First-principles data

| compound | space group | system | method | result | observed |
|---|---|---|---|---|---|
| Ir5La2Ni5 | Pmmm, #47 | silver at the iridium position (Ag_Ir) (next to 4 Ir and 4 Ni), x_Ag = 10% | DFT-r2SCAN | unit-cell edge length a 4.042 Å; cell length b 5.253 Å; length of lattice vector c 9.015 Å; doped-site bond distance d_avg, averaged over the 8 nearest neighbours 2.644 Å; ΔV/V (per-atom volumes) 0.923 % | - |
| AlBaSi2Zn | I-4m2, #119 | - | DFT-r2SCAN | unit-cell edge length a 4.524 Å; length of lattice vector c 10.23 Å; ρ 4.534 g/cm3; ⟨dNN⟩ 2.739 Å; separation of the closest pair of atoms 2.537 Å | - |
| AlAsGa3N3 | Cm, #8 | - | DFT-r2SCAN | unit-cell edge length a 12.53 Å; cell length b 3.353 Å; length of lattice vector c 5.873 Å; lattice angle β of the conventional cell 117.8 deg | - |
| diaboleite (Cl2CuH4O4Pb2) | - | selenium at the chlorine position (Se_Cl) (1-fold site), substituted fraction x = 1/4 | DFT-HSE06 | unit-cell edge length a 5.929 Å; length of lattice vector c 5.532 Å; d_avg (doped site to nearest atom) 2.600 Å; ΔV/V (per-atom volumes) 0.050 % | - |
| Pb4S5Se2Sn3 | Cm, #8 | - | DFT-r2SCAN | unit-cell edge length a 7.303 Å; cell length b 4.218 Å; length of lattice vector c 24.22 Å | - |
| Ge4S2SeTe | Pm, #6 | - | DFT-PBEsol | unit-cell edge length a 4.040 Å; cell length b 3.909 Å; length of lattice vector c 11.30 Å; ρ 5.224 g/cm3; ⟨dNN⟩ 2.549 Å; average bond length from Te to its 6 closest atoms 2.871 Å | - |
| Ge3Pu | P4/mmm, #123 | - | DFT-PBEsol | unit-cell edge length a 4.195 Å; length of lattice vector c 4.131 Å | - |
| Mo2Se8TiW | Cm, #8 | nitrogen at the selenium position (N_Se) (site 4 of 8), substituted fraction x = 1/16 | r²SCAN+D3(BJ) | unit-cell edge length a 26.57 Å; cell length b 3.305 Å; length of lattice vector c 5.758 Å; doped-site bond distance d_avg, averaged over the 3 nearest neighbours 1.957 Å; ΔV/V (per-atom volumes) -0.841 % | - |
| Sc7Rh2Se2 | Imm2 | - | DFT-r2SCAN | unit-cell edge length a 3.658 Å; cell length b 14.12 Å; length of lattice vector c 8.631 Å; ρ 5.056 g/cm3; ⟨dNN⟩ 2.703 Å; separation of the closest pair of atoms 2.599 Å | - |
| La13Zn2 | P-1 | - | DFT-r2SCAN | unit-cell edge length a 6.660 Å; cell length b 8.825 Å; length of lattice vector c 9.652 Å | - |
| CsCoF3 | P63/mmc | - | DFT-HSE06 | unit-cell edge length a 6.340 Å; length of lattice vector c 5.405 Å; ρ 4.391 g/cm3; ⟨dNN⟩ 2.279 Å; separation of the closest pair of atoms 2.054 Å | - |
| CrGaTa | C2/m, #12 | manganese at the chromium position (Mn_Cr), substituted fraction x = 1/12 | DFT-r2SCAN | unit-cell edge length a 8.520 Å; cell length b 5.028 Å; length of lattice vector c 4.874 Å; ΔV/V (per-atom volumes) -0.279 % | - |
| CaCuO2 | P4/mmm, #123 | zinc at the copper position (Zn_Cu), substituted fraction x = 1/8 | DFT-r2SCAN | unit-cell edge length a 3.847 Å; length of lattice vector c 3.161 Å; doped-site bond distance d_avg, averaged over the 4 nearest neighbours 1.956 Å; ΔV/V (per-atom volumes) 0.599 % | - |
| AuV | P21/m, #11 | - | DFT-PBEsol | unit-cell edge length a 2.732 Å; cell length b 2.743 Å; length of lattice vector c 8.082 Å; ρ 13.61 g/cm3; ⟨dNN⟩ 2.601 Å; lattice angle β of the conventional cell 92.78 deg | - |
| Al2CuIr | Cmme, #67 | silicon at the aluminum position (Si_Al) (12-fold site), substituted fraction x = 1/24 | DFT-r2SCAN | unit-cell edge length a 5.078 Å; cell length b 8.012 Å; length of lattice vector c 5.216 Å; doped-site bond distance d_avg, averaged over the 12 nearest neighbours 2.665 Å; ΔV/V (per-atom volumes) -0.186 % | - |
| GeS5Sc5 | C2/m, #12 | selenium at the sulfur position (Se_S) (site 2 of 3), substituted fraction x = 1/20 | DFT-r2SCAN | unit-cell edge length a 11.79 Å; cell length b 5.271 Å; length of lattice vector c 7.445 Å; doped-site bond distance d_avg, averaged over the 5 nearest neighbours 2.695 Å; ΔV/V (per-atom volumes) 0.573 % | - |
| Pd8CrCu23 | P4/mmm | - | DFT-r2SCAN | unit-cell edge length a 7.369 Å; length of lattice vector c 7.355 Å | - |
| ZnCN2 (zinc cyanamide) | I-42d, #122 | - | DFT-HSE06 | unit-cell edge length a 8.957 Å; length of lattice vector c 5.378 Å; ρ 3.245 g/cm3; ⟨dNN⟩ 1.416 Å; average bond length from Zn to its 4 closest atoms 2.022 Å | a = 8.805, c = 5.433 Å (single crystal, 293 K, single-crystal X-ray diffraction) |
| Pd2Si (palladium silicide) | Fm-3m, #225 | arsenic at the silicon position (As_Si), substituted fraction x = 1/8 | DFT-r2SCAN | unit-cell edge length a 5.716 Å; doped-site bond distance d_avg, averaged over the 8 nearest neighbours 2.524 Å; ΔV/V (per-atom volumes) 1.293 % | - |
| Cd6S5Se | Cm | - | DFT-r2SCAN | unit-cell edge length a 21.80 Å; cell length b 4.195 Å; length of lattice vector c 6.827 Å | - |
| Au4InPd | P-1, #2 | - | DFT-r2SCAN | unit-cell edge length a 4.152 Å; cell length b 5.147 Å; length of lattice vector c 5.770 Å; ρ 15.88 g/cm3; ⟨dNN⟩ 2.853 Å; average bond length from In to its 12 closest atoms 2.925 Å | - |
| Pd3S | Cmcm | Sb substituting for Pd (10-fold site), 8.33% Sb | DFT-r2SCAN | unit-cell edge length a 7.314 Å; cell length b 5.441 Å; length of lattice vector c 6.628 Å; doped-site bond distance d_avg, averaged over the 2 nearest neighbours 2.744 Å; ΔV/V (per-atom volumes) 4.349 % | - |
| Co2Fe3Ni4Pt3 | Pmm2, #25 | palladium at the nickel position (Pd_Ni) (next to 4 Fe, 2 Ni and 6 Pt), substituted fraction x = 1/16 | DFT-r2SCAN | unit-cell edge length a 3.672 Å; cell length b 3.724 Å; length of lattice vector c 10.85 Å; doped-site bond distance d_avg, averaged over the 12 nearest neighbours 2.677 Å; ΔV/V (per-atom volumes) 0.793 % | - |
| C7Hf2NbTa4 | I4mm, #107 | boron at the carbon position (B_C) (site 7 of 7), x_B = 7.14% | DFT-r2SCAN | unit-cell edge length a 3.196 Å; length of lattice vector c 31.64 Å; doped-site bond distance d_avg, averaged over the 6 nearest neighbours 2.265 Å; ΔV/V (per-atom volumes) 0.625 % | - |